Calculated properties

When AsS (C2/c) is measured, the volume is 25.08 Å³/atom (diffraction). When monoclinic arsenic monosulfide [C2/c, No. 15] is calculated with rev-vdW-DF2 (remark: doubtful: it relaxed to a cell whose proportions differ from the given one's by over 8%), the atomic volume is 24.5 Å3/atom. In the lab, unstrained LiNbO3 (R3c) shows a volume of 10.62 Å³/atom (300 K, diffraction). When monoclinic lithium niobate [C2/m, No. 12] (-0.5% uniaxial strain along [010]) is calculated with CHGNet 0.3.0+D3(BJ) (machine-learned potential), the atomic volume is 11.9 Å3/atom. When orthorhombic C4Nb2TaW [Pmm2, No. 25] (+4.5% biaxial strain in the (001) plane) is calculated with DFT (PBEsol), the atomic volume is 11.7 Å3/atom. When tetragonal ordered Sr0.5Ca0.5TiO3 [P4/mmm, No. 123] is calculated with PBE+U, the electron effective mass m* is 0.63 m0. In experiments on SiO2 (P42/mnm), the optical gap is 8.75 eV (single crystal, 290 K, optical absorption threshold). We ran revPBE on α-cristobalite silica and found that its calculated minimum vertical band gap is 5.695 eV. We ran PET-OMat-S (machine-learned potential) on orthorhombic CaCo5HfNi5 [Cmm2, No. 35] (-3.6% uniaxial strain along [010]) and found that its energy difference ΔE with respect to the unstrained lattice is 9.644 meV/atom and its uniaxial tensile stress (negative in compression) is -6.681 GPa. We ran rigid-ion Morse (force field) on trigonal ordered Ge0.25Si0.75O2 [P3, No. 143] and found that its atomic volume is 17.6 Å3/atom. When delafossite CuO2Y [R-3m, No. 166] (+1% uniaxial strain along [0001], other dimensions held) is calculated with SevenNet-0 (machine-learned potential), the lowest Γ-point phonon frequency excluding acoustic modes (imaginary reported as negative) is 118.4 cm-1. We ran DFT (PBEsol) on hexagonal AuDySn [P63mc, No. 186] and found that its electronic DOS g(E_F) is 2.697 states/eV per atom, its spin polarization P close to the Fermi level is -91.49 % and its max. atomic spin moment m_s is 4.620 μ_B. We ran revTPSS on In2Ga3AlN6 [Cm] and found that its hole effective mass (harmonic mean over directions) is 0.313 m0. We ran DFT (PBE) on L12-ordered Au3Cu (+1% biaxial strain in the (001) plane) and found that its average Fermi velocity is 9.062 10⁵ m/s, its energy difference ΔE with respect to the unstrained lattice is 1.208 meV/atom and its average in-plane stress (σ_xx + σ_yy)/2 (tensile > 0) is 1.053 GPa. We ran PET-OMAD-S (machine-learned potential) on orthorhombic CN2Ti2V [Imm2, No. 44] and found that its Hill shear modulus is 168.6 GPa, its modulus of elasticity (Hill average) is 419.1 GPa, its ν (Hill average) is 0.243, its longitudinal wave speed c_L in a polycrystal is 9.385 km/s, its v_t (polycrystal) is 5.468 km/s and its elastic Debye temperature θ_D is 863.0 K.